Task: estimate the r2SCAN+rVV10 result for CsLi2BS3 (space group Pnma).
Answer: net spin moment 0.00 μB per atom

Task: estimate the r2SCAN+U result for Sr2La2Cu3FeO10 (space group Pbam).
Answer: theoretical density 6.32 g/cm³, energy above the convex hull of competing phases 5 meV/atom and DOS(EF) 0.15 per eV per atom

Q: What does r2SCAN give for LaScGe2O7 (space group C2)?
A: The incompressibility is 123 GPa.

Q: What does HSE06, on the structure from r2SCAN+U give for V4O7 (space group P-1)?
A: The high-frequency dielectric constant ε∞ is 11.34.

Task: estimate the r2SCAN+U result for Mo9O26 (space group P2/c).
Answer: heat of formation -1.92 eV per atom
Experiment gives Mo9O26 (phase not stated) a formation enthalpy of -6531 kJ/mol.

Task: estimate the DD-r2SCANH with spin-orbit coupling result for calcium-ferrite-type CaGa2O4.
Answer: calculated band gap 6.27 eV

Q: What does phonons at Γ and the response to a field (r2SCAN+rVV10) give for MgCdZn2Te4 (space group I-4) (temperature: 900, bands: hse06, carriers: electrons, doping: 19)?
A: The static dielectric constant used in AMSET is 9.5 and the effective energy of the polar optical phonons is 25 meV.

Task: estimate the r2SCAN+rVV10 result for PaN (space group Fm-3m).
Answer: theoretical density 13.56 g/cm³, energy above the convex hull of competing phases -194 meV/atom, cohesive energy (E_coh) 7.68 eV per atom and DOS(EF) 0.54 per eV per atom

Q: What does HSE06, on the structure from r2SCAN, of the electrons alone, at long wavelengths give for Gd3YO6 (space group Ia-3)?
A: The index of refraction is 1.918 and the birefringence δ is 0.000.

Task: estimate the PBE0 result for CaTiSiO5 (space group C2/c).
Answer: mean atomic volume 11.5 A^3/atom
As measured, it has a volume of 11.43 Å³/atom (diffraction).

Q: What does a learned potential give for Li3ZnAl2 (space group I4_1/amd) (pair: Al Zn)?
A: The lowest two-atom swap energy from a machine-learned potential (MLIP-relaxed cells, no DFT relaxation) is 0.05 eV and the MLIP energy of the most stable alternative ordering relative to the crystal (smallest cells, or any cell if clearly below the crystal, relaxed with the MLIP but not DFT) is 2 meV/atom.

Q: What does strained cells' stresses (r2SCAN+rVV10) give for chalcopyrite CdSiP2 (temperature: 600, carriers: holes, doping: 19)?
A: The P-wave modulus M as provided to AMSET is 142 GPa.